DFT results

Ni2 Pd1(11-20) surface [P-3m1, No. 164], 6.5 Å thick by PBEsol -> calculated E_gap 0.00 eV
Bi2 Mg1 O6(100) surface [P42/mnm, No. 136], 9.7 Å thick by r2SCAN -> calculated E_gap 0.97 eV; vs lab value: bulk Bi2 Mg1 O6 (trirutile, P42/mnm): band gap = 1.66 eV (powder, UV-Vis diffuse reflectance)
Ga4Al4Si3GeO20 [P1] by PBEsol -> calculated E_gap 3.41 eV
alpha-cristobalite GeO2(001) surface, 7.2 Å thick by HSE06@PBE -> calculated E_gap 3.82 eV; vs lab value: bulk GeO2 (rutile, P42/mnm): band gap = 4.68 eV
O6 Sn1 Sr2 Ti1 [Fm-3m, No. 225] by GW (G₀W₀@PBE) -> calculated E_gap 5.14 eV
C [Fmmm] by PBEsol -> calculated E_gap 0.00 eV; vs lab value: C (diamond, Fd-3m): band gap = 5.33 eV
Cr [Im-3m], (001) surface, 12.7 Å film by r2SCAN (remark: doubtful) -> calculated E_gap 0.00 eV; vs lab value: bulk Cr (bcc, Im-3m): band gap = 0 eV (a metal, no gap)
Al2 In4 Se3 Te3, nanosheet by HSE06@PBE -> calculated E_gap 2.26 eV